DFT results

Formula, Space group, experimental value, Theory, Remark, Energy of formation [eV per atom]
Na2LiRhCl6, R3, -, vdW-DF, -, -1.6
Cd3NCl2I, Pm, -, rVV10, -, -0.6
Ba2MoO4, I4/mmm, -, RPA@r²SCAN, doubtful: it includes the strain energy of another functional's geometry, -2.7
TaRhCo, P63/mmc, -, PBEsol, -, -0.4
ZrSiO4, I41/amd, "formation enthalpy -2024 kJ/mol (298 K, NIST-JANAF thermochemical tables)", LAK, doubtful: it includes the strain energy of another functional's geometry, -3.5
MgCu2SnOSe3, Cm, -, MACE-MPA-0 (machine-learned potential), -, -0.7
NaRb2TlCl6, R-3, -, HSE06, -, -1.6
Pt2CuZn, Pmm2, -, WC, doubtful: it includes the strain energy of another functional's geometry, -0.3
Mg2HgGe, Fm-3m, -, r2SCAN, -, -0.1
NiWF6, R-3, -, HSE06, -, -2.5
Ti2TaW3, P3m1, -, r²SCAN+D3(BJ)+SOC, -, 0.0
Ag2AuSF2, C2/c, -, SevenNet-0 (machine-learned potential), doubtful: it relaxed to a cell whose proportions differ from the given one's by over 8%, -0.6
SrCa2SnO, P4/mmm, -, LAK, -, -1.7
Zn2ScSn, P4/mmm, -, HSE06, doubtful: it includes the strain energy of another functional's geometry, -0.4
PbSnSSe, R-3m, -, SOGGA, doubtful: it includes the strain energy of another functional's geometry, -0.5
ordered Lu2Hf0.5Zr0.5N3, C2/m, -, SevenNet-l3i5 (machine-learned potential), -, -1.9
WTaSi2C4, P3m1, -, r2SCAN, -, 0.0
La3AsPSe, C2/c, -, optB88-vdW, doubtful: it includes the strain energy of another functional's geometry, -1.9
In4S3, R-3m, -, LDA, -, -0.5
CsCdP, P-6m2, -, r2SCAN, -, -0.4
LaInGe2, P-3m1, -, LDA, -, -0.5
CsGeSbI6, P312, -, r2SCAN, -, -0.8
RbVCl3, P63/mmc, -, MACE-MPA-0 (machine-learned potential), not the ground state, -1.6
ordered Al2As0.5Sb0.5Bi, P2/m, -, TM, doubtful: it includes the strain energy of another functional's geometry, 0.1
V4C2AsP3, Pm, -, rVV10, -, -0.3
Ag2HgSnS2Se2, C2, -, r²SCAN+D3(BJ), -, -0.3
PtSi2, Pnnm, -, r2SCAN, -, -0.4
ordered In0.4Ga0.6As0.4Sb0.6, R3m, -, LDA, -, -0.1
InAl5As3P3, P3m1, -, PBEsol, -, -0.4
ScAsTe, P4/nmm, -, AM05, -, -1.0
Cd4SnTe5, Immm, -, LDA, -, -0.3
Zn3Si2GeP6, C2, -, r²SCAN+SOC, -, -0.3